Computed values

formula & symmetry & case & functional & remark & result & lab value \\
\hline
CdZnNCl & P3m1 & - & DFT (LDA) & - & mean atomic volume 18.5 Å3/atom & - \\
NbSe2 & P63/mmc & at 2 GPa & PBE+D3(BJ) & - & unit-cell parameter a 3.396 Å; lattice parameter c 11.94 Å; calculated density 6.984 g/cc; ⟨d$_{NN}$⟩ 2.583 Å; shortest bond length from Se to its first coordination sphere 2.583 Å; longest Se–neighbour distance in the first coordination sphere 2.583 Å & NbSe2 (2H, P63/mmc) at ambient pressure: a = 3.45 Å; NbSe2 (P63/mmc) at ambient pressure: density = 6.3 g/cm³ \\
Ti$_{3}$Cu$_{2}$Al & Pmmn & +2.4% uniaxial strain along [010], other dimensions held & EAM (force field) & doubtful: it relaxed to a cell whose proportions differ from the given one's by over 8% & E$_{strained}$ − E$_{unstrained}$ 2.569 meV/atom; uniaxial stress (tension positive) 2.103 GPa & - \\
VCoSi & Pnma & -1% biaxial strain in the (100) plane & DFT-PBE & - & mean atomic volume 12.0 Å3/atom & unstrained VCoSi (Pnma): volume = 12.23 Å³/atom (293 K, diffraction) \\
CaSn$_{2}$AsBi & P3m1 & - & DFT-PBEsol & - & calculated density 6.215 g/cc; ⟨d$_{NN}$⟩ 2.967 Å; unit-cell parameter a 5.148 Å; lattice parameter c 6.535 Å; first-shell ⟨d⟩ at the Sn site 3.119 Å & - \\
rutile TiO$_{2}$ & P4$_{2}$/mnm & -0.75% uniaxial strain along [001] & DFT-PBEsol & - & calculated band-gap energy 1.89 eV & unstrained TiO2 (rutile, P42/mnm): band gap = 3.0 eV (direct) \\
Al2NP & R3m & +0.8% uniaxial strain along [1-100] & r²SCAN+D3(BJ)-ATM & without LO-TO splitting & top zone-centre optical mode 664 cm-1 & - \\
Ca$_{2}$Mg$_{2}$MnO$_{5}$ & R$\bar{3}$m & - & PBE+U & - & unit-cell parameter a 3.211 Å; lattice parameter c 39.27 Å & - \\
CuAu-ordered GaAs$_{0.5}$Sb$_{0.5}$ & - & - & r²SCAN+D3(BJ) & - & formation energy from the elements -0.29 eV atom⁻¹ & - \\
Na$_{2}$SO$_{4}$-V & - & - & PBE+D3 & - & electron effective mass m* 0.53 m_e & - \\
Mg$_{2}$SnGeO$_{6}$ & R3 & - & LAK & - & electron effective mass m* 0.34 m_e & - \\
LuPb$_{2}$AsO$_{6}$ & P4/mmm & at 15 GPa & DFT (r2SCAN) & - & mean atomic volume 12.4 Å3/atom & - \\
purple gold (AuAl$_{2}$) & - & - & DFT-PBE & - & mean atomic volume 18.5 Å3/atom & volume = 18.00 Å³/atom (diffraction) \\
IrPt$_{2}$NiSi$_{4}$ & Pm & - & DFT-PBE & doubtful: it includes the strain energy of another functional's geometry & formation energy from the elements -0.65 eV atom⁻¹ & - \\
CdI2-type VTe$_{2}$ & - & - & hybrid DFT (HSE06) & - & net magnetization 0.51 Bohr magnetons per atom & - \\
Sn$_{2}$Si$_{3}$CGe$_{4}$ & Imm2 & - & GFN1-xTB (tight binding) & without LO-TO splitting & top zone-centre optical mode 461 cm-1 & - \\
ordered SiS$_{0.5}$Se$_{1.5}$ & C2 & - & LAK & doubtful: it includes the strain energy of another functional's geometry & formation energy from the elements -0.52 eV atom⁻¹ & - \\
Sc$_{2}$YAl$_{3}$O$_{9}$ & Cmmm & - & SevenNet-l3i5 (machine-learned potential) & without LO-TO splitting & top zone-centre optical mode 839 cm-1 & - \\
Sn2CSi5 & Cmm2 & - & DFT-PBEsol & - & formation energy from the elements 0.34 eV atom⁻¹ & - \\
NaN$_{3}$ & C2/m & at 6 GPa & DFT-PBEsol & - & static relative permittivity 4.3 & NaN3 (R-3m) at ambient pressure: static permittivity = 6.4 \\
Li$_{2}$HfWO$_{6}$ & C2 & +1.6% uniaxial strain along [001] & DFT-PBE & - & unit-cell parameter a 5.125 Å; lattice constant b 9.788 Å; lattice parameter c 5.212 Å; calculated density 6.114 g/cc; ⟨d$_{NN}$⟩ 1.980 Å; shortest bond length from O to its first coordination sphere 1.917 Å & - \\
6H-ZnSe & P6$_{3}$mc & +3% uniaxial strain along [1-100] & DFT-PBEsol & - & mean atomic volume 22.6 Å3/atom & unstrained ZnSe (F-43m): volume = 22.76 Å³/atom (diffraction) \\
tetragonal SrMoO$_{4}$ & - & +1% uniaxial strain along [001] & DFT-PBE & - & mean atomic volume 15.3 Å3/atom & unstrained SrMoO4 (I41/a): volume = 14.64 Å³/atom (298 K, diffraction) \\
Mn3CoSi4 & R3 & - & DFT (r2SCAN) & - & net magnetization 0.83 Bohr magnetons per atom & - \\
MnVAs$_{2}$Br$_{2}$ & Pm & - & revPBE & doubtful: it includes the strain energy of another functional's geometry & formation energy from the elements -0.20 eV atom⁻¹ & - \\
ordered Sc$_{0.5}$In$_{0.5}$N & R$\bar{3}$m & - & DFT-PBEsol & - & electron effective mass m* 0.69 m_e & - \\
c-BN & - & - & PET-OMAD-S (machine-learned potential) & - & B$_{0}$ 364 GPa & bulk modulus = 400 GPa (zinc blende, Brillouin scattering) \\
ReSSe & - & atomically thin sheet & DFT-PBE & - & lowest zone-centre optic mode frequency (negative when imaginary) 150.9 cm-1 & - \\
HfSnS$_{4}$ & P$\bar{3}$m1 & - & GLLB-SC & - & hole effective mass (harmonic mean over directions) 0.809 m_e & - \\
Ba$_{2}$SrNb$_{3}$O$_{9}$ & P$\bar{3}$m1 & on the lattice of Ba2SrTi3O9 & DFT-PBE & - & density of states within about 0.4 eV of the Fermi energy 0.229 states/eV per atom & - \\
Hg$_{2}$Cr$_{3}$O$_{8}$ & P4bm & - & PBE+U & - & formation energy from the elements -1.34 eV atom⁻¹ & - \\
Rb$_{4}$TiPtF$_{12}$ & P$\bar{3}$m1 & - & PET-MAD-S 1.6+D3(BJ) (machine-learned potential) & - & mean atomic volume 15.7 Å3/atom & - \\